First-principles data

Sr2MgRuSi2 in P4/nmm was studied in DFT (PBEsol), where its formation energy per atom equals -0.50 eV per atom.

Within r2SCAN meta-GGA, CrPt4Ga2 in Ibam is found to have a formation energy per atom of -0.48 eV per atom.

KTiO(OH)3 in R-3c was studied in HSE06 hybrid DFT, where its formation energy per atom equals -1.89 eV per atom.

Experiment gives UO2(SeO3) (P21/m) a formation enthalpy of -1520 kJ/mol (298.15 K, National Bureau of Standards evaluation of thermochemical measurements). UO2(SeO3) in C2/c was studied in r²SCAN+D4, where its formation energy per atom equals -2.19 eV per atom.

Within r2SCAN meta-GGA, Zr3Ge4SbTe in Amm2 is found to have a formation energy per atom of -0.73 eV per atom.

Within r2SCAN meta-GGA, Tl2Ga2Se3S in C2/c is found to have a formation energy per atom of -0.72 eV per atom.

Rh3Pt3Sn2Bi4 in P-3m1 was studied in r²SCAN+rVV10, where its formation energy per atom equals -0.34 eV per atom.

YZrSiAsS2 in P4/nmm was studied in r2SCAN meta-GGA, where its formation energy per atom equals -1.53 eV per atom.

Ti2Au in I4/mmm was studied in r2SCAN meta-GGA, where its formation energy per atom equals -0.37 eV per atom.

Within r²SCAN+U, CuBe3AlO5 in P63mc is found to have a formation energy per atom of -2.78 eV per atom.

Within r2SCAN meta-GGA, ordered GaAs0.875P0.125 in F-43m is found to have a formation energy per atom of -0.46 eV per atom.

ScNb3Si4Se4 in P4mm was studied in r²SCAN+rVV10, where its formation energy per atom equals -0.87 eV per atom.

Within r2SCAN meta-GGA, CsScO2 in Pbca is found to have a formation energy per atom of -2.92 eV per atom.

Within r²SCAN+rVV10, Sr4Bi2Te in I-42d is found to have a formation energy per atom of -1.41 eV per atom.

Within r2SCAN meta-GGA, BiAl2SbO6 in P4/m is found to have a formation energy per atom of -2.30 eV per atom.

Within r²SCAN+rVV10, Ga3GeTe2 in R3m is found to have a formation energy per atom of -0.21 eV per atom.

Within r2SCAN meta-GGA, ordered Hf0.5Ti0.5WC2 in P63mc is found to have a formation energy per atom of -0.58 eV per atom.

K2Zn13Se14 in P-4m2 was studied in r²SCAN+rVV10, where its formation energy per atom equals -0.86 eV per atom.

Within r2SCAN meta-GGA, FeIn31O48 in R-3 is found to have a formation energy per atom of -1.84 eV per atom.

Within r²SCAN+rVV10, Cs12Cd6Te11 in Cm is found to have a formation energy per atom of -1.04 eV per atom.

Within r2SCAN meta-GGA, SrCaSiO4 in Pnma is found to have a formation energy per atom of -3.26 eV per atom.

Mo9Zn7Al20 in Fmmm was studied in OFR2, where its formation energy per atom equals -0.29 eV per atom.

Within r2SCAN meta-GGA, PtCd3 in Pm-3m is found to have a formation energy per atom of -0.23 eV per atom.

Pr2TeF4 in R-3m was studied in r²SCAN+rVV10, where its formation energy per atom equals -3.85 eV per atom.